C2HgN2O2 (No. 64), under 3 GPa pressure
functional: rev-vdW-DF2
calculated bandgap: 3.40 eV
measured: C2HgN2O2 (Cmce) at ambient pressure: optical gap 4.4 eV (optical measurement)

Hg2Mg2Sr (No. 139), +2.4% biaxial strain in (100), no Poisson relaxation
functional: HISS
calculated bandgap: 0.00 eV

A15 CoV3, -2% uniaxial strain parallel to [001]
functional: TASK
calculated bandgap: 0.00 eV

PtS4Zr (No. 12)
functional: rVV10
calculated bandgap: 0.83 eV

Al2Ru3Si (No. 65)
functional: HSE06
calculated bandgap: 0.00 eV

F4MnZn (No. 30)
functional: r2SCAN
remark: not the ground state; doubtful: two programs disagree under PBEsol
calculated bandgap: 1.93 eV

AlCuNi (No. 74)
functional: HSE12s
calculated bandgap: 0.00 eV

CO2 (No. 136), under 8 GPa pressure
functional: HSE06+D3
remark: doubtful: two programs disagree under rev-vdW-DF2
calculated bandgap: 8.48 eV